Within HSE06@PBE, LaY2LuO6 [No. 8] is found to have a calculated E_g (direct) of 5.607 eV.
Within DFT-r2SCAN, ordered W0.8Mo0.2C [No. 8] (at 5 GPa) is found to have a maximum first-shell C–neighbour separation r_max of 2.196 angstrom and a volume strain ε_V of -1.232 %.
Within DFT-PBE, Sb4Bi3Br3 [No. 12] (at 2 GPa) is found to have a V/N of 32 A^3/atom.
RuV3O9 [No. 15] was studied in DFT-r2SCAN, where its net magnetic moment μ equals 0.1 μ_B/atom.
Within r2SCAN+D3(BJ), NbWS4 [No. 8] (+1% (100) biaxial strain) is found to have a V/N of 19 A^3/atom.
Within DFT-PBE, Mn2FeCo [No. 25] (uniaxial strain ε = -1% along [001]) (remark: doubtful) is found to have a cell parameter a of 2.477 angstrom, a lattice parameter b of 3.930 angstrom, a c lattice constant of 4.260 angstrom, a density of 8.997 g/cm³, a mean nearest-neighbour distance of 2.420 angstrom and a minimum first-shell distance around Mn of 2.418 angstrom.
Within WC, IrNi3Si8 [No. 123] (remark: doubtful: it includes the strain energy of another functional's geometry) is found to have a formation enthalpy of -0.5 eV/atom.
Within DFT-PBE, Ga3AlN4 [R-3m] (+1.5% biaxial strain in the (0001) plane) is found to have a cell parameter a of 3.030 angstrom, a c lattice constant of 29.16 angstrom, a density of 6.279 g/cm³, a mean nearest-neighbour distance of 2.121 angstrom, a minimum first-shell distance around Al of 2.090 angstrom and a maximum first-shell Al–neighbour separation r_max of 2.090 angstrom.
β-magnesium arsenide [No. 164] was studied in DFT-r2SCAN, where its V/N equals 21 A^3/atom. In experiments on Mg3As2 (Pn-3m), the volume is 22.70 Å³/atom (diffraction).
Within rSCAN, a freestanding sheet of In3Se2S (+0.5% in-plane biaxial strain) (remark: doubtful) is found to have an ionisation energy of 6.4 eV.
CdSnO2 [No. 129] was studied in DFT (LDA), where its V/N equals 19 A^3/atom.
Within DFT-PBEsol, CdCuZnTe3 [No. 44] (uniaxial strain ε = +0.5% along [010]) is found to have a density of states N(E) averaged over approximately E_F ± 0.2 eV of 0.439 states/eV per atom, an E_strain of 0.081 meV per atom and a uniaxial stress (+ tensile, − compressive) of 0.189 GPa.
A freestanding sheet of tin monoxide (+2.4% in-plane uniaxial strain perpendicular to the shortest lattice vector) was studied in DFT-PBEsol, where its ionisation energy equals 5.5 eV.
Within GW (G₀W₀@PBE), Ga2AlAs3 [No. 156] is found to have a calculated energy band gap of 1.4 eV.
Within DFT (LDA), Al3BN4 [No. 215] is found to have a modulus of rigidity (Hill average) of 151.6 GPa, an E_VRH of 376.1 GPa, an elastic stiffness constant C11 of 366.1 GPa, an elastic stiffness constant C12 of 179.5 GPa and an elastic stiffness constant C44 of 209.8 GPa.
Pb6CdZnSe8 [P2/m] was studied in DFT-PBE, where its V/N equals 28 A^3/atom.
GeBi4Te7 [No. 164] (uniaxial strain ε = -1.5% along [0001]) was studied in DFT-HSE06, where its calculated energy band gap equals 0.6 eV. In the lab, unstrained GeBi4Te7 (P-3m1) shows a band gap of 0.21 eV (powder, temperature dependence of resistivity in the intrinsic region).
LaFeO3 [Imma] was studied in DFT (LDA), where its density of states N(E) averaged over approximately E_F ± 0.4 eV equals 0.560 states/eV per atom, its electron spin polarization in an energy window around E_F equals -62.35 % and its largest local spin magnetic moment μ_spin equals 2.211 μB. When LaFeO3 (Pnma) is measured, the ordered moment is 4.65 μB (for Fe, 43 K, neutron powder diffraction).
fluorite-type mercuric fluoride (at 2.5 GPa) was studied in DFT-PBEsol, where its harmonic average of the effective mass of holes over crystal directions equals 2.266 m₀.
K2CaH2Br2 [No. 123] was studied in PBE+D3(BJ), where its calculated energy band gap equals 3.5 eV.
ordered Ta0.5Nb0.5C [No. 166] (uniaxial strain ε = +0.75% along [0001]) was studied in DFT-PBEsol, where its density of states N(E) averaged over approximately E_F ± 0.2 eV equals 0.336 states/eV per atom, its average v_F equals 7.513 10⁵ m/s, its E_strain equals 0.855 meV per atom and its uniaxial stress (+ tensile, − compressive) equals 3.360 GPa.
Within DFT (LDA), CdZn3S4 [P4mm] is found to have a formation enthalpy of -0.3 eV/atom.
ordered Mg0.4Zn0.6O [No. 44] (uniaxial strain ε = +2% along [100]) was studied in DFT-PBEsol, where its cell parameter a equals 3.297 angstrom, its lattice parameter b equals 16.15 angstrom, its c lattice constant equals 4.474 angstrom, its density equals 4.527 g/cm³, its mean nearest-neighbour distance equals 1.974 angstrom and its minimum first-shell distance around O equals 1.972 angstrom.
Lu2Pd2Pb [No. 127] was studied in PET-OMat-S (machine-learned potential), where its V/N equals 22 A^3/atom. In experiments on Lu2Pd2Pb (P4/mbm), the volume is 21.07 Å³/atom (diffraction).
Within DFT-r2SCAN, TaTi2N3 [Cm] is found to have a formation enthalpy of -1.5 eV/atom.
Within DFT-PBEsol, WGeSi [No. 8] is found to have a formation enthalpy of -0.2 eV/atom.
TaMoSn2S8 [No. 25] was studied in rev-vdW-DF2 (remark: doubtful: it relaxed to a cell whose proportions differ from the given one's by over 8%), where its formation enthalpy equals -0.5 eV/atom.
Within DFT-PBE, Zn4SbB3O10 [No. 8] (uniaxial strain ε = +1% along [100]) is found to have a maximum first-shell B–neighbour separation r_max of 1.398 angstrom and a mean transverse normal strain of -0.316 %.
Within DFT-PBE, CoCu [No. 194] (uniaxial ε_[1-100] = +1.6%, ε_⊥ = 0) is found to have a net magnetic moment μ of 0.8 μ_B/atom.
Within DFT-PBEsol, ScNbGe4 [No. 22] (in the ScNbSi4 lattice) is found to have a mean nearest-neighbour distance of 2.598 angstrom and a mean bond length between the Ge site and its 14 nearest neighbours of 2.886 angstrom.
Mn2PI [No. 166] was studied in SevenNet-0 (machine-learned potential) (remark: not the ground state; doubtful: it relaxed to a cell whose proportions differ from the given one's by over 8%), where its bulk elastic modulus equals 44 GPa.
InY2AlN4 [No. 156] (P3m1-ordered, unlike-pair fraction 10%) was studied in DFT-PBEsol, where its formation enthalpy equals -1.1 eV/atom.